Simulation summary

With PBE+D3(BJ), we obtain for 1T-HfSe2 [P-3m1] (-0.5% biaxial strain in the (0001) plane) an a of 3.697 Å, a unit-cell parameter c of 6.078 Å, a mass per unit volume of 7.765 g cm⁻³, a mean nearest-neighbour distance of 2.665 Å, a shortest bond length from Hf to its first coordination sphere of 2.665 Å and a first-shell Hf bond distance (max.) of 2.665 Å. Measurements on unstrained HfSe2 (P-3m1) find a = 3.75, c = 6.16 Å (X-ray diffraction) and a density of 7.46 g/cm³.

Calculations on Sn3Ge3N8 [Pm] (-2.25% biaxial strain in the (001) plane) with DFT-PBEsol (remark: doubtful) yield a harmonic average of the effective mass of holes over crystal directions of 1.741 m_0.

With DFT (r2SCAN), we obtain for B4 MgO an atomic volume of 11.8 A^3/atom. Experiment gives MgO (Fm-3m) a volume of 9.34 Å³/atom (diffraction).

Calculations on rock-salt LaTe [Fm-3m] with DFT (r2SCAN) yield an atomic volume of 34.2 A^3/atom. Experiment gives it a volume of 33.11 Å³/atom (diffraction).

With PBE+D3(BJ), we obtain for Zn₇S₄Se₃ [R3m] (remark: doubtful: it includes the strain energy of another functional's geometry) a formation enthalpy of -0.77 eV atom⁻¹.

With PET-OMat-S (machine-learned potential), we obtain for TaVO₄ [P4̄2₁m] a stiffness matrix element C44 of 70.26 GPa.

With DFT-PBEsol, we obtain for MgInGaO₄ [Imma] an a of 6.058 Å, a lattice parameter b of 6.200 Å, a unit-cell parameter c of 8.677 Å, a mass per unit volume of 5.561 g cm⁻³ and a mean nearest-neighbour distance of 2.024 Å.

With MACE-MPA-0 (machine-learned potential), we obtain for cubic Ba₂BiTaO₆ [Fm3̄m] a structural energy difference relative to the Amm2 form of -71.13 meV atom⁻¹.

With DFT-PBEsol, we obtain for MnFe₃ [Pm3̄m] ((001) plane strained biaxially by +1.5%, remaining dimensions unchanged) (remark: doubtful) a D(E) averaged from about 0.2 eV below to about 0.2 eV above EF of 1.658 states/eV per atom, a mean magnitude of the group velocity on the Fermi surface of 2.729 10⁵ m/s, a strain energy of 9.353 meV atom⁻¹ and a half-trace of the in-plane stress tensor (compression negative) of 9.662 GPa.

Calculations on NiCr₂O₄ [Imma] with PET-OMat-S (machine-learned potential) (remark: doubtful) yield a VRH shear modulus G of 53.45 GPa, a polycrystalline Young's modulus (Hill) of 145.1 GPa, a ν (Hill average) of 0.358, an isotropic aggregate VP of 6.980 km s⁻¹, a vt (polycrystal) of 3.285 km s⁻¹ and a Debye temperature from elastic wave velocities of 497.1 K.

With DFT (r2SCAN), we obtain for RbK₂Mn₂F₇ [I4/mmm] ((001) plane strained biaxially by +1.5%, remaining dimensions unchanged) (remark: not the ground state) a highest spin moment of any atom of 4.198 μ_B, a strain energy of 2.863 meV atom⁻¹ and a half-trace of the in-plane stress tensor (compression negative) of 1.836 GPa.

Calculations on CeRu₄P₁₂ [Im3̄] with DFT (LDA) (remark: doubtful: the gap is so narrow that the bands may be crossed or inverted) yield a computed Eg of 0.13 eV. Experimentally, it has an optical gap of 0.2 eV (filled skutterudite, optical).

Calculations on Ba3ZrSn2O9 [P4/mmm] (-1.2% biaxial strain in the (001) plane) with DFT-PBE (remark: without LO-TO splitting) yield a top zone-centre optical mode of 665 cm-1.

With DFT-PBEsol, we obtain for Bi3Sb [Pm] (+1.5% uniaxial strain along [001]) a first-shell Sb bond distance (max.) of 3.009 Å and a mean transverse strain ε_trans of -0.238 %.

With DFT-PBE, we obtain for hcp Re (under uniaxial strain of -0.8% in the [11̄00] direction) a computed Eg of 0.00 eV. In the lab, unstrained Re (P63/mmc) shows a band gap of 0 eV (a metal, no gap).

Calculations on YScInAlO6 [R3] with DFT-PBE yield a computed Eg of 3.68 eV.